crystal; space group; case; method; remark; result; experiment
Ca1 Cl6 La1 Na1; P3, No. 143; -; PBEsol; -; calculated direct gap Eg,dir 4.061 eV; -
Hg1 Mg2 Se8 Zn5; P3m1, No. 156; +1.5% [11-20] uniaxial strain; DD-RSH-CAM; -; calculated direct gap Eg,dir 1.997 eV; -
tin disulfide; R-3m, No. 166; (0001)-plane biaxial strain: -0.8%; HSE06+D3(BJ); -; "calculated direct gap Eg,dir 2.542 eV; strain energy per atom 1.539 meV atom⁻¹; mean in-plane stress (negative in compression) -1.435 GPa"; unstrained SnS2 (CdI2 type, P-3m1): smallest direct gap = 2.88 eV (single crystal, forbidden direct transitions, optical absorption)
Ga1 In1 N2; R3m, No. 160; -; PBEsol; doubtful: the gap is so narrow that the bands may be crossed or inverted; calculated direct gap Eg,dir 0.103 eV; In0.5Ga0.5N (alloy, wurtzite, P63mc): band gap = 1.75 eV (film, 295 K, optical absorption)
Mg4 Se5 Zn1; R3m, No. 160; -; HSE06; -; calculated direct gap Eg,dir 3.023 eV; -
Cd4 S1 Se1 Te2; P-42m, No. 111; -; GW (G₀W₀@HSE06); -; calculated direct gap Eg,dir 1.540 eV; -
lead metatantalate; P4/mmm, No. 123; -; r²SCAN0; -; calculated direct gap Eg,dir 4.905 eV; -
Ga2 Mg1 Se2 Te2; C2, No. 5; -; PBEsol; -; calculated direct gap Eg,dir 1.456 eV; -
Cl6 Cs1 Ga1 Pb1; P312, No. 149; fixed CsPbInCl6 cell; HSE06; -; calculated direct gap Eg,dir 4.864 eV; -
Mg2GaBiO6; R3; -3% biaxial strain in the (10-10) plane; PBEsol0; -; "calculated direct gap Eg,dir 4.004 eV; strain energy per atom 20.24 meV atom⁻¹; mean in-plane stress (negative in compression) -10.14 GPa"; -
ferroelectric LiTaO3; R3c; at 15 GPa; r²SCANh; -; calculated direct gap Eg,dir 5.570 eV; LiTaO3 (R3c) at ambient pressure: smallest direct gap = 4.9 eV (298 K)
2H-lead iodide; -; -; OFR2; -; calculated direct gap Eg,dir 2.400 eV; band gap = 2.34 eV (298 K)
Al3 As2 Sb1; I-4m2, No. 119; (110)-plane biaxial strain: +0.75%; HSE06; -; calculated direct gap Eg,dir 1.820 eV; -
Br1 Cl1 N1; P-1, No. 2; -; GW (G₀W₀@HSE06); -; calculated direct gap Eg,dir 5.113 eV; -
Bi2 Cd1 K4; R-3m, No. 166; -; r²SCAN; -; calculated direct gap Eg,dir 0.843 eV; -
marcasite FeTe2; Pnnm; at 1.5 GPa; r²SCAN; -; calculated direct gap Eg,dir 0.868 eV; -
S2 Te1 Zn3; I-4m2, No. 119; -1% [001] uniaxial strain; r²SCAN; -; calculated direct gap Eg,dir 1.709 eV; -
LaInO3; P63/mmc; at 8 GPa; HSE06; -; calculated direct gap Eg,dir 4.288 eV; -
chalcopyrite magnesium silicon arsenide; -; strained +3.6% in shear between [001] and [100]; DD-RSH-CAM; -; calculated direct gap Eg,dir 1.790 eV; unstrained MgSiAs2 (I-42d): band gap = 1.83 eV
Al2 B4 N3 P3; C222, No. 21; -; LDA; -; calculated direct gap Eg,dir 0.458 eV; -
Ga4 In1 P2 Sb3; R3m, No. 160; fixed InGa4P2As3 cell; HSE12; doubtful; calculated direct gap Eg,dir 0.557 eV; -
F2 H4 P2 Sn1; C2/m, No. 12; (001)-plane biaxial strain: -2%; r²SCAN+D3(BJ); -; calculated direct gap Eg,dir 1.990 eV; -
Ge5 Si3; R3m, No. 160; -; r²SCAN; -; calculated direct gap Eg,dir 0.965 eV; -
NaYO2; R3m; -; HSE06; -; calculated direct gap Eg,dir 5.631 eV; -